First-principles data

The point defect Br_{Se} in Au1 S2 Sc1 Se1 Sn1 (space group Cmcm) (1 out of 6) was studied in PBEsol (remark: doubtful), where its energy of substitution equals -0.2 eV.
Within PET-OMat-S+D3(BJ) (machine-learned potential), Ba2CaAl2P4 (space group C2/m) is found to have a G_VRH of 31.44 GPa, an isotropic Young's modulus in the Voigt–Reuss–Hill (VRH) scheme of 78.15 GPa, a νH of 0.243, a longitudinal acoustic velocity (polycrystalline average) of 4.971 km/s, a vt (polycrystal) of 2.897 km/s and a θD from elastic constants of 330.5 K.
The neutral point defect Li_{i} in Al3 As4 In2 Sb1 (space group I-4m2) (vs. pure elements, 30 atoms/cell) was studied in OFR2 (remark: doubtful: it includes the strain energy of another functional's geometry), where its defect formation enthalpy ΔHf equals 0.3 eV.
Within r²SCAN, Ga2 Ru2 Sc1 (100) (space group P4/mbm) (14.1 Å thin film) is found to have a mean nearest-neighbour (NN) spacing of 2.565 angstrom, a film thickness (nucleus to nucleus) of 12.89 angstrom and a shortest interatomic distance of 2.479 angstrom.
The point defect Bi_{Si} in Al1 C1 N1 Si1 (space group P3m1) (1 out of 18) was studied in LDA, where its total spin moment per cell equals 0.926 μ_B and its maximum spin magnetic moment on a single atom equals 0.147 μ_B.
Pb substituting for Tl in Na2AgTlCl6 (space group R3) (1 in 4) was studied in HSE06, where its computed widest gap in the density of states around EF equals 2.073 eV and its maximum spin magnetic moment on a single atom equals 0.112 μ_B.
Within r2SCAN+D3(BJ), Cl1 Zr1 (space group P-3m1) is found to have a cell parameter a of 3.332 angstrom, a cell parameter along the c axis of 9.172 angstrom, a ρ_calc of 4.771 g/cm3, a mean nearest-neighbour (NN) spacing of 2.630 angstrom and a mean layer spacing of 9.172 angstrom.
Within r2SCAN+SOC, Au1 Zr3 (110) (space group P4/mmm) (4.5 Å thin film) is found to have a surface energy of 1.6 J/m².
Within PBEsol, the point defect Pb_{Ge} (next to 6 Pd and 3 Ti) in Ge1 Pd1 Ti1 (space group P-62m) (doped with 11.1% lead) (remark: doubtful: the average over energy may be far from the value at the Fermi level itself, and can even change the other way) is found to have an average DOS within approximately ±0.4 eV of the Fermi level of 0.639 states/eV per atom.
A (001)-cut slab of Ag1 Cl2 Cs1 (~11 Å thick) was studied in HSE06@PBE, where its computed minimum vertical band gap equals 4.304 eV.
The neutral point defect Va_{Ge} (next to 2 Ni and 7 Pt) in Ge3 Ni1 Pt5 (space group Cm) (supercell of 27 atoms) was studied in PBEsol, where its average DOS within approximately ±0.4 eV of the Fermi level equals 0.536 states/eV per atom.
Within PBEsol, RbZnP (space group P-6m2) is found to have a computed widest gap in the density of states around EF of 0.682 eV and a computed electronic gap between occupied and empty levels of 0.682 eV.
Cl9 Cs5 Nb2 S4 (space group Immm) was studied in HSE06, where its computed widest gap in the density of states around EF equals 2.879 eV and its computed electronic gap between occupied and empty levels equals 2.879 eV.
Within rev-vdW-DF2, C4 Mo1 Si2 Ta1 (11-20) (space group P3m1) (7.8 Å thin film) (remark: doubtful: it includes the strain energy of another functional's geometry) is found to have a surface energy of 2.3 J/m².
O6 Ru2 Sr1 (space group P-31m) was studied in PBEsol, where its computed bandgap equals 0.0 eV. In experiments on it, the band gap is 0.4 eV (single crystal, 10 K, Ru L3 RIXS).
As1 Ca1 Pt1 (space group I41md) was studied in PBEsol, where its average DOS within approximately ±0.4 eV of the Fermi level equals 0.407 states/eV per atom.
Within HSE06, the (110) surface of Co2Ge3O8 (space group C2/m) (14.7 Å film) is found to have a surface energy of 1.1 J/m².
Mo4 Ta1 W2 (110) (space group I4mm) (6.7 Å thin film) was studied in PBEsol, where its average DOS within approximately ±0.2 eV of the Fermi level equals 1.028 states/eV per atom.
The point defect Fe_{Ge} in LiNbO3-type ZnGeO3 (1 out of 8) was studied in HSE06 (remark: doubtful: the run may have ended in a false, metastable or unconverged electronic or spin state), where its computed widest gap in the density of states around EF equals 2.235 eV, its computed electronic gap between occupied and empty levels equals 2.235 eV, its total spin moment per cell equals 2 μ_B and its maximum spin magnetic moment on a single atom equals 2.182 μ_B.
Within SevenNet-l3i5 (machine-learned potential), the point defect Sb_{Si} in CsCl-type RuSi (1 out of 16) is found to have an energy of substitution of 2.4 eV.
Ag1 Al5 (space group P-3m1) was studied in PBEsol, where its mean atomic volume equals 16 A^3/atom.
Within HSE06, the point defect Pb_{Co} in full-Heusler Co2FeAl (1 out of 16) is found to have an average DOS within approximately ±0.4 eV of the Fermi level of 0.131 states/eV per atom, a spin polarisation in the vicinity of the Fermi level of 74.63 % and a maximum spin magnetic moment on a single atom of 3.273 μ_B.
The point defect Br_{Te} in rock salt GaTe (1 out of 27) was studied in r2SCAN+SOC (remark: doubtful: it includes the strain energy of another functional's geometry), where its energy of substitution equals -0.5 eV.
Within r²SCAN, the neutral point defect Zn_{Ag} (site 2 of 3) in Ag4 Ga3 La2 Zn1 (space group P-4m2) (supercell of 30 atoms) is found to have an average DOS within approximately ±0.4 eV of the Fermi level of 0.582 states/eV per atom.
The point defect Pd_{Cu} in Al7 Ca3 Cu2 (space group C2/m) (1 out of 6) was studied in PBEsol, where its average DOS within approximately ±0.4 eV of the Fermi level equals 0.402 states/eV per atom.
Within r²SCAN, Ba1 I1 S1 (010) (space group C2/m) (12.7 Å thin film) is found to have an E_vac − E_VBM of 4.6 eV.
Within r²SCAN, the point defect Hf_{Cu} in chalcopyrite-type CuPN2 (1 out of 10) is found to have a total spin moment per cell of 2.926 μ_B and a maximum spin magnetic moment on a single atom of 0.648 μ_B.
Al1 C1 Co2 Ru1 (space group P4/mmm) was studied in PBEsol, where its ΔEf equals -0.2 eV atom⁻¹.
The neutral point defect Se_{Te} (site 5 of 5) in a sheet of Ga4 In2 Se1 Te5 (supercell of 36 atoms) was studied in HSEsol (remark: doubtful), where its CBM depth below vacuum equals 3.5 eV.
Ag2 Au5 In3 (001) (space group C2/c) (10.3 Å thin film) was studied in HISS, where its WF equals 4.5 eV.
The point defect Pb_{Si} (4-fold site) in Mg1 Pd4 Si3 Sr2 (space group P-4m2) (1 out of 12) was studied in optB88-vdW (remark: doubtful: it includes the strain energy of another functional's geometry), where its energy of substitution equals 0.3 eV.
A neutral Mn-on-Pt antisite in MnPtCu2 (space group P4/mmm) (32-atom cell) was studied in BEEF-vdW, where its average DOS within approximately ±0.4 eV of the Fermi level equals 0.450 states/eV per atom, its spin polarisation in the vicinity of the Fermi level equals -40.15 %, its total spin moment per cell equals 38.71 μ_B and its maximum spin magnetic moment on a single atom equals 3.822 μ_B.